* LaCoAs2 [P4/nmm], neutral lanthanum vacancy, 32-atom cell, chemical potentials of the pure elements: r²SCAN formation energy E_f 4.23 eV
* černýite (Cu2CdSnS4), erbium dopant on a tin site, substituted fraction x = 1/4: HISS (remark: doubtful) total spin moment per cell 2.75 μB, largest single-site spin moment (m_max) 3.000 μB
* BaAuGa2 [R-3m]: GGA-PBEsol average DOS within approximately ±0.2 eV of the Fermi level 0.682 states/eV per atom, mean Fermi velocity ⟨vF⟩ 4.665 10⁵ m/s
* Ca5ZnIn4 [P4/mmm], (110) face, d_slab = 10.7 Å: DFT-LDA (remark: doubtful: the cells may differ in a second way, such as a distortion that only some of them made, so their differences needn't come from the stated change) electron work function 2.67 eV
* Ga3Al5As6Sb2 [R3m], germanium dopant on an arsenic site (site 4 of 6), Ge doping level: 5.56%: r²SCAN length of lattice vector a 4.092 Å, cell length c 80.86 Å, average bond length at the dopant site (4 nearest neighbors) 2.459 Å, ΔV_atom/V_atom 0.080 %
* IrCuAl2 [Cmme]: r²SCAN length of lattice vector a 5.070 Å, b 8.058 Å, cell length c 5.204 Å; vs experiment: a = 5.065 Å (X-ray powder diffraction, on the paper's own axes)
* Ni3CuAl4 [Im-3m], neutral oxygen at an interstitial site, supercell of 32 atoms: r²SCAN average DOS within approximately ±0.4 eV of the Fermi level 0.309 states/eV per atom
* TaRuRhGa [I-4m2], (100) face, d_slab = 6.2 Å: HSE average DOS within approximately ±0.2 eV of the Fermi level 0.645 states/eV per atom
* TiMo3 [Cmmm], (010) surface, 11.2 Å film: GGA-PBEsol average DOS within approximately ±0.2 eV of the Fermi level 1.038 states/eV per atom
* Au8Ag [I4/mmm]: GGA-PBEsol lowest Γ-point phonon frequency excluding acoustic modes (imaginary reported as negative) 68.28 cm^-1
* Mg2Cd4Se3Te3 [Cm], indium dopant on a magnesium site (next to 3 Se and 1 Te), substituted fraction x = 1/6: HSE theoretical max. energy gap near EF 1.020 eV, theoretical occupied-unoccupied gap 0.000 eV
* Mg3Ag4Al [I4/mmm], cadmium dopant on a magnesium site (14-fold site), substituted fraction x = 1/15: GGA-PBEsol average DOS within approximately ±0.4 eV of the Fermi level 0.239 states/eV per atom
* CeSb [Fm-3m], (001) face, d_slab = 12.5 Å: GGA-PBEsol average DOS within approximately ±0.2 eV of the Fermi level 4.612 states/eV per atom, spin polarisation of the electronic states near the Fermi level 90.88 %, largest single-site spin moment (m_max) 0.781 μB
* MgMnSTe [Pmc21]: HSE length of lattice vector a 4.303 Å, b 7.380 Å, cell length c 6.906 Å, density 3.618 g/cc, mean NN distance 2.540 Å, avg. distance from Mn to its 4 NNs 2.630 Å
* BaIr4Ge6 [I-42m], (001) face, d_slab = 4.5 Å: HSE (remark: doubtful: it includes the strain energy of another functional's geometry) E_surf 1.34 J m⁻²
* ScAlTa2O8 [Cmmm], (100) face, d_slab = 9.7 Å: r2SCAN+rVV10 E_surf 2.74 J m⁻²
* Bi2Sb2S3Te3 [Pm]: HSE06+D3 length of lattice vector a 7.172 Å, b 4.126 Å, cell length c 10.48 Å, density 6.293 g/cc, mean NN distance 2.769 Å, lattice angle β of the conventional cell 104.1 degrees
* Cs2KRbCa4Bi4 [I4mm]: DFT-LDA E_form -0.79 eV/atom
* Ti5Pd6Al [Immm]: GGA-PBEsol atomic volume 14.8 Å^3/atom
* Mn2FeNi [P4/mmm], ruthenium dopant on an iron site, substituted fraction x = 1/8: PBEsol+DMFT maximum long-time d-shell magnetic moment in the paramagnetic phase 3.306 μB, largest instantaneous d-shell magnetic moment 3.522 μB
* AuSn3 [C2], neutral Au vacancy (site 3 of 3), 32-atom cell: r²SCAN average DOS within approximately ±0.4 eV of the Fermi level 0.421 states/eV per atom
* Ta8Ag [I4/mmm], Li substituting for Ag, 1 in 5: HSE substitution energy E_sub 0.69 eV
* TaMn5Al4 [P4/mmm], (110) face, d_slab = 8.4 Å: GGA-PBEsol E_surf 2.14 J m⁻²
* Mg3Pd4Al [I4/mmm], neutral antisite palladium on the magnesium sublattice (14-fold site), supercell of 32 atoms: optB86b-vdW average DOS within approximately ±0.4 eV of the Fermi level 0.380 states/eV per atom
* Hf2CoCu3Al2 [P3m1], neutral copper vacancy (next to 3 Al, 1 Co, 3 Cu and 4 Hf), 32-atom cell, chemical potentials of the pure elements: r²SCAN formation energy E_f 1.52 eV
* RbNaCuP [P21/m]: r²SCAN length of lattice vector a 6.236 Å, b 5.265 Å, cell length c 6.434 Å
* In7As2Sb5 [P1], neutral Sb interstitial, 42-atom cell, from the pure elements: TM (remark: doubtful: it includes the strain energy of another functional's geometry) formation energy E_f 1.96 eV
* Mg3Au2In [Pmc21]: r²SCAN length of lattice vector a 4.415 Å, b 8.537 Å, cell length c 6.248 Å
* CrRh [Cmmm], (100) face, d_slab = 8.6 Å: r²SCAN (remark: doubtful) mean NN distance 2.333 Å, slab thickness between the outermost nuclei 7.795 Å, shortest nearest-neighbor distance 2.079 Å
* Au2GaTe3 [Cc], (010) face, d_slab = 19.7 Å: WC electron work function 4.86 eV
* SrLaIn [P63/mmc], neutral antisite lanthanum on the indium sublattice, 36-atom cell, chemical potentials of the pure elements: GGA-PBEsol formation energy E_f 2.52 eV
* Sc2CuAgO4 [P2/m]: MACE-MPA-0 (machine-learned potential) atomic volume 13.7 Å^3/atom